DFT results

Al3Sn (#139), (100) surface plane, 10.6 Å thick layer | GGA-PBE | near-Fermi-level density of states (DOS, window half-width ≈ 0.2 eV) 0.402 states/eV per atom
Fe4CoPt2Ni (#8) | PET-OMat-S (machine-learned potential) | enthalpy of formation -0.12 eV atom⁻¹
orthorhombic GeSe | DFT-LDA | average volume per atom 21.4 Å3/atom [expt.: volume = 22.91 Å³/atom (diffraction)]
ordered In0.5Ga0.5P (#31), (100) surface plane, 4.0 Å thick layer | HSE06@PBE | valence band maximum below the vacuum level 6.15 eV
CaF2-type NiSi2 | GGA-PBEsol | near-Fermi-level density of states (DOS, window half-width ≈ 0.4 eV) 0.295 states/eV per atom
hexagonal GaTe (#194) | PET-OMAD-S (machine-learned potential) (remark: doubtful: it includes the strain energy of another functional's geometry) | enthalpy of formation -0.31 eV atom⁻¹ [expt.: GaTe (C2/m): formation enthalpy = -78.8 kJ/mol (298 K, calorimetry)]
half-Heusler LaPtBi, neutral Pt-site vacancy, 24-atom supercell, elemental reference states | MACE-MPA-0 (machine-learned potential) | formation enthalpy 1.22 eV
C40 WSi2, (11-20) surface plane, 10.0 Å thick layer | PET-OMat-S (machine-learned potential) | surface energy 1.90 J m-2
In2AlN3 (#156), neutral N-site vacancy (next to 3 Al and 1 In), 24-atom supercell | LAK (remark: doubtful: the moment doesn't fit the electron count, so bands are partly filled on this k-mesh) | total spin magnetic moment of the cell 0.754 μB | largest on-site spin moment 0.045 μB
GaAlAsSb (#156), (11-20) surface plane, 8.5 Å thick layer | DFT-LDA | EA 4.23 eV
In2O3 (#12) | GGA-PBE | average volume per atom 14.4 Å3/atom [expt.: In2O3 (R-3c): volume = 12.61 Å³/atom (diffraction)]
CaV2O6 (#12), Mo-for-vanadium substitution, with 25% molybdenum | r²SCAN | computed largest energy gap near the Fermi level 2.609 eV | computed energy gap between occupied and unoccupied states 0.035 eV
ordered Sn0.5Ge0.5O2 (#113), (100) surface plane, 9.2 Å thick layer | GGA-PBE | valence band maximum below the vacuum level 7.95 eV
W2AuAl5 (#123), Zn-for-Au substitution, 1 of 4 replaced | GGA-PBE | cell parameter a 3.872 angstrom | cell parameter along the c axis 8.289 angstrom | mean distance between the dopant and its 12 nearest neighbours 2.748 angstrom | per-atom volume change ΔV/V_0 -1.225 %
Hf2NbMoN4 (#187), neutral Mo-site vacancy, 32-atom supercell | GGA-PBEsol | mean radial shift ⟨Δr⟩ of the defect's first neighbours (negative if inward) 0.072 angstrom | greatest distance moved by any host atom 0.086 angstrom
rutile GeO2, F-for-O substitution, 1 of 16 replaced | GGA-PBE | computed largest energy gap near the Fermi level 1.200 eV | computed energy gap between occupied and unoccupied states 0.000 eV [expt.: undoped GeO2 (rutile, P42/mnm): band gap = 4.6 eV]